Computed values

tetragonal Cu2HgSiSe4 (space group I-42m, No. 121) by r2SCAN0 => calculated band gap 1.9 eV
trigonal Co2AgAl3 (space group P3m1, No. 156), on the lattice of Co2CuAl3 by PBEsol+DMFT => calculated band gap 0.0 eV
tetragonal MnCoZn2 (space group I4/mmm, No. 139) by PBEsol+DMFT => calculated band gap 0.0 eV
monoclinic Ir3Co4Ru (space group Cm, No. 8) by HSEsol => calculated band gap 0.0 eV
Sr2In3GaO8 (space group R-3m) by rev-vdW-DF2 => calculated band gap 1.8 eV
rhombohedral Sc2SiSe (space group R-3m, No. 166) by hybrid DFT (HSE06) => calculated band gap 0.0 eV
tetragonal Fe5Zn4Si (space group P4/mmm, No. 123) by PBEsol+DMFT => calculated band gap 0.0 eV
Cs2Rb2AgAuP2 (space group C2), +3.6% shear strain between [010] and [100] by DFT (r2SCAN) => calculated band gap 1.2 eV
Mg3Hg3Se4Te2 (space group P3m1), at 3 GPa by SG4 => calculated band gap 0.0 eV
C6H9N3S2 (space group P21) by SCAN0 => calculated band gap 3.8 eV
monoclinic HgCd2Te3 (space group Cm, No. 8), on the lattice of HgZn2Te3 by MN15 => calculated band gap 2.2 eV
berndtite (SnS2) (space group P-3m1, No. 164), +3.6% shear strain between [1-100] and [11-20] by DFT-LDA => calculated band gap 1.2 eV; vs experiment: unstrained SnS2 (CdI2 type, berndtite, P-3m1): band gap = 2.2 eV
trigonal Na2PtC6N6 (space group P-31m, No. 162), +1.5% biaxial strain in the (0001) plane by r2SCANh => calculated band gap 6.9 eV
C10H6Cl2N2S2 (space group P-1), at 1 GPa by DD-r2SCANH => calculated band gap 4.5 eV
rhombohedral Ba2BiTaO6 (space group R-3, No. 148) by DFT (r2SCAN) => calculated band gap 2.9 eV; vs experiment: Ba2BiTaO6 (R-3): band gap = 3.2 eV (film, 40 nm, optical absorption)
monoclinic Rb2LaBiS4 (space group P2/m, No. 10), at 1 GPa by hybrid DFT (HSE06) => calculated band gap 2.7 eV
hexagonal Hf2ZrCr3N6 (space group P-62m, No. 189), on the lattice of Hf2ZrMo3N6 by PBEsol+DMFT => calculated band gap 0.0 eV
monoclinic Ga2Al2BAs5 (space group Cm, No. 8), Cm order with 53% unlike pairs by hybrid DFT (HSE06) => calculated band gap 1.5 eV
tetragonal TaTiPt2 (space group P4/mmm, No. 123) by DFT-LDA => calculated band gap 0.0 eV
Zr4GaSiC2 (space group P-6m2), +2.4% biaxial strain in the (10-10) plane, other dimensions held by BEEF-vdW => calculated band gap 0.0 eV
C5H12Cl2N2Pd (space group P212121), at 4.5 GPa by B3LYP => calculated band gap 4.0 eV
HgCd3Zn4Te8 (space group R3m), +3.6% shear strain between [0001] and [1-100] by DFT (PBEsol) => calculated band gap 0.4 eV
rhombohedral CaGa2 (space group R-3m, No. 166) by WC => calculated band gap 0.0 eV
Cd3ZnS3Te (space group P3m1), +2% uniaxial strain along [11-20] by CAM-B3LYP => calculated band gap 3.1 eV